Computed values

With HSE06 hybrid DFT, we obtain for CaF2-type CoSi2 (-1% equibiaxial strain in (001)) a N(E) within ~0.2 eV of EF of 0.257 states/eV per atom, an average Fermi velocity of 9.796 10⁵ m/s, an E_strained − E_unstrained of 1.541 meV per atom and a mean biaxial stress (tension positive) of -2.174 GPa.
Calculations on Ag2CaGeCl6 (R3, rhombohedral) with DFT-LDA yield a calculated band gap Eg of 2.72 eV.
With r²SCAN+rVV10, we obtain for Ge2S2SeTe (P3m1) a C33 of 34.86 GPa, a C44 of 6.25 GPa and a ν_VRH of 0.381.
Calculations on Co2Sn3Pb (Fmm2, orthorhombic) with r2SCAN meta-GGA (remark: doubtful: the cell and its end members may not have kept one structure) yield a mixing enthalpy with respect to I4/mcm CoSn2 and I4/mcm CoPb2 of 20.93 meV per atom.
Calculations on CdZn3S4 (R3m) with r2SCAN meta-GGA (remark: doubtful) yield a c-axis lattice thermal conductivity at 300 K of 7.553 W/(m K).
With DFT (PBEsol), we obtain for ZrMo (P4/nmm) a bulk resistivity at room temperature of 20.6 μΩ-cm.
With GW (G0W0 from r²SCAN), we obtain for Ga5Sc3N8 (P3m1, trigonal) (in the unit cell of Ga5Al3N8) a calculated band gap Eg of 4.16 eV.
Calculations on Sn6SiO8 (F-43m, cubic) (external pressure of 2.5 GPa) with HISS yield a calculated minimum vertical band gap of 2.583 eV.
Calculations on TiPdGe (F-43m) with GLLB-SC yield a calculated minimum vertical band gap of 1.695 eV.
With DFT (PBEsol), we obtain for K2SF6 (Fm-3m, cubic) a lowest Γ-point phonon frequency excluding acoustic modes (imaginary reported as negative) of 26.02 cm-1, an average ε∞ of 2.305, an orientationally averaged refractive index in the long-wavelength limit of 1.518 and a double refraction (ne − no) of 0.000.
With r2SCAN meta-GGA, we obtain for Cd2HgZnSTe3 (Amm2, orthorhombic) a mass per unit volume of 6.067 g/cm3, a mean NN distance of 2.651 Å, a unit cell dimension a of 4.415 Å, a unit-cell parameter b of 8.954 Å, a unit-cell parameter c of 12.54 Å and an average distance from Cd to its 4 nearest neighbors of 2.765 Å.
Calculations on RhSn2 (I4/mcm, tetragonal) with WC yield a volume of 19.9 Å³/atom. In the lab, it shows a volume of 19.25 Å³/atom (diffraction).